With MS0, we obtain for HfLiZn (P-6m2) a volume of 16.3 Å³/atom.

With HSE06, we obtain for CsCl-type CoSi (Pm-3m) (-1.5% biaxial strain in the (001) plane) a theoretical band gap of 0.00 eV.

Calculations on Rb2Li4PSb (Pmm2) with PBEsol+D4 (remark: doubtful) yield a mean electronic relative permittivity of 6.237 and a long-wavelength refractive index (mean over directions) of 2.497.

With r2SCAN+D3(BJ), we obtain for HfMo3S6Te2 (P3m1) an elastic constant C33 of 52.81 GPa, an elastic constant C44 of 12.46 GPa and a Poisson's ratio (Hill average) of 0.251.

Calculations on YGa2AlN4 (Pmm2) with HSE06 yield a theoretical smallest direct gap of 3.279 eV.

Calculations on Nb2MoRu (Fm-3m) with HSE06 (remark: without LO-TO splitting) yield a highest zone-center phonon frequency of 243 cm-1.

With N12-SX, we obtain for BaMnSO (P2_1/m) (+2% biaxial strain parallel to (010)) a net magnetic moment of 0.00 μB/atom.

Calculations on vacancy-ordered double perovskite Cs2TeCl6 (Fm-3m) with PBEsol yield a bulk modulus of 11 GPa.

With r2SCAN+D3(BJ), we obtain for AsSeCl (P3m1) (-1.5% biaxial strain parallel to (0001)) a volume of 23.5 Å³/atom.

Calculations on MoB2 (P6_3/mmc) (constrained to the CrB2 lattice) with WC yield a density of states within about 0.4 eV of the Fermi level of 0.208 states/eV per atom.

With HSE06, we obtain for Na3Ag3As2 (R-3m) a density of 4.729 g/cm³, a mean distance to the nearest neighbour of 2.780 Å, a lattice constant a of 5.684 Å, a lattice constant c of 20.42 Å and a mean distance from As to its 3 nearest neighbours of 2.560 Å.

Calculations on ZnSn3O4 (Pmm2) with r2SCAN+rVV10 yield a mean electron effective mass of 0.46 m_e.

Calculations on Zn3Al2Te6 (R3) with MACE-MPA-0 (machine-learned potential) yield a shear modulus (Hill average) of 17.93 GPa, a Young's modulus (Hill average) of 45.65 GPa, an elastic constant C11 of 58.01 GPa, an elastic constant C12 of 24.91 GPa, an elastic constant C13 of 15.92 GPa and an elastic constant C33 of 72.50 GPa.

Calculations on MgZnCd5Te7 (Cm) (pressure: 4 GPa) with PBEsol yield a volume of 30.5 Å³/atom.

Calculations on W3MoSi2C6 (P3m1) with MACE-MPA-0 (machine-learned potential) yield a lowest optical phonon at the zone centre (negative if imaginary) of -51.89 cm⁻¹.

Calculations on TiS (P63/mmc) (-2.4% biaxial strain in the (10-10) plane) with PBEsol yield a volume of 13.9 Å³/atom. Experimentally, unstrained TiS (P63/mmc) has a volume of 15.18 Å³/atom (diffraction).